First-principles data

Calculations on Heusler AlAu2Sc with r²SCAN yield a volume per atom of 17.6 A^3/atom. Calculations on B4 zinc(II) oxide with HISS yield a calculated bandgap energy Eg from HISS of 3.45 eV and a calculated excess of the smallest direct bandgap over the fundamental bandgap at the HISS level of 0.00 eV. Experiment gives it a band gap of 3.2 eV (wurtzite). With r²SCAN, we obtain for the B3C2Y2(101) surface in Cmmm, #65 a work function of 2.88 eV. Calculations on Cu4Se4Ti in I-42m, #121 with r²SCAN+rVV10 with independent particles and HSE06's gap, at 589 nm yield an optical birefringence at λ = 589 nm (provided ħω is below the direct bandgap) of 0.094 and a refractive index at 589 nm (for photon energies below the direct gap) of 3.65. Calculations on AlAs3Sr3 in Cmce, #64 with r²SCAN with the gap of HSE06, with independent particles yield a max. principal RI (λ = 1310 nm) of 2.91. Calculations on perovskite calcium titanium oxide in Pnma, #62 with DD-RSH-CAM yield a calculated VBM–CBM gap of 4.94 eV. Experiment gives it a band gap of 3.5 eV (powder). With r²SCAN, we obtain for CuIr2Te4 in Fd-3m, #227 a calculated VBM–CBM gap of 0.00 eV. Calculations on the BKLi2O3(010) surface in Pnma, #62 with r²SCAN+rVV10 yield an ionization potential (IP) of 4.89 eV. With r²SCAN, we obtain for Nowotny–Juza AsLiMg an elastic shear modulus of 41 GPa and a Young's modulus of 97 GPa. Calculations on Ho3Se6Sr2 in C2/m, #12 with r²SCAN yield an electrical resistivity at 300 K of 37.5 uOhm cm. With AMSET without the carriers' screening of phonons (r²SCAN's bands fitted to HSE06's, with spin-orbit coupling), we obtain for Cu2WO4 in P-1 an electron mobility at 900 K (AMSET) of 0.0 cm²/Vs, a Seebeck coefficient calculated with AMSET at 900 K and an electron concentration of 10¹⁹ cm⁻³ of -584 μV/K, an AMSET electron mobility along the second-best axis at 900 K of 0.0 cm²/Vs, an electron POP scattering rate at 900 K (undoped crystal) of 702.5 per ps, a relative contribution of polar optical phonons to electron scattering in the pure crystal at 900 K of 90 % and an electrical conductivity σ calculated with AMSET for 10¹⁹ cm⁻³ electron doping at 900 K of 0.00 S/cm. With Boltzmann equation in r²SCAN+rVV10, we obtain for BiInTe2 in R-3m, #166 an off-diagonal fraction κOD/κL at 300 K (BTE, r2SCAN) of 7.91 % and a r2SCAN Boltzmann-equation mean phonon linewidth relative to frequency at 300 K of 3.02 %. Calculations on SbSc4Te4 in C2/m, #12 with r²SCAN yield an elastic shear modulus of 33 GPa and a Young's modulus of 81 GPa. With r²SCAN, we obtain for Hf2NTi in P63/mmc, #194 a K0 of 157 GPa. Calculations on the Fe2Mn5(100) surface in C2/c, #15 with r²SCAN yield a surface formation energy of 1.92 J/m2. Calculations on Lu2Si2O7 in C2/m with r²SCAN yield an elastic shear modulus of 70 GPa and a Young's modulus of 184 GPa. As measured, it has a Young's modulus of 198 GPa (beta (type C), ceramic, 300 K, nanoindentation).